Simulation summary

formula  symmetry  system  method  remark  result  experiment
orthorhombic LaSO  Cmce  +0.75% [100] uniaxial strain  DFT-PBEsol  without LO-TO splitting  highest zone-center phonon 502 cm⁻¹  unstrained LaSO (Cmce): highest zone-centre phonon = 498 cm⁻¹ (powder, Raman)
O3-NaScO2  R-3m  -  AM05  -  calculated band gap 4.03 eV  -
trigonal GeSiCSn  P3m1  -  SevenNet-0 (machine-learned potential)  doubtful: it relaxed to a cell whose proportions differ from the given one's by over 8%  volume 18.4 Å³ per atom  -
tetragonal Na₂Zn₂SiSe  P4mm  -  DFT-PBEsol  -  volume 20.4 Å³ per atom  -